DFT results

Crystal & Space group & System & experimental value & Method & Remark & Result \\
\hline
Cu2As2O7 & C2/m & - & - & PBE+D3 & not the ground state & largest spin moment on one atom 0.729 μB \\
monoclinic ZnMn$_2$CdSe$_4$ & No. 6 & - & - & GGA-PBEsol & not the ground state & largest spin moment on one atom 4.226 μB \\
monoclinic MnPbTe$_2$ & No. 12 & - & - & GGA-PBE & - & largest spin moment on one atom 4.188 μB \\
rhombohedral Mn$_2$PCl & No. 166 & - & - & r²SCAN & - & largest spin moment on one atom 4.052 μB \\
cubic Ni$_2$CdO$_4$ & No. 227 & - & - & LDA & - & largest spin moment on one atom 0.644 μB \\
trigonal Gd$_2$O$_2$Se (gadolinium oxyselenide) & No. 164 & - & - & PBE+U & - & largest spin moment on one atom 6.842 μB \\
ilmenite nickel(II) titanate & No. 148 & +1.2% biaxial strain in the (0001) plane & unstrained NiTiO3 (R-3): ordered moment = 2.25 μB (powder, for Ni, neutron diffraction) & GGA-PBE & - & largest spin moment on one atom 1.531 μB; energy relative to the unstrained cell 3.159 meV/atom; mean in-plane stress, positive in tension 4.327 GPa \\
trigonal Nd$_2$O$_3$ (neodymium(III) oxide) & No. 164 & - & ordered moment = 1.87 μB (trigonal A-type, ceramic, for Nd, 0.28 K, neutron powder diffraction) & GGA-PBEsol & - & largest spin moment on one atom 2.826 μB \\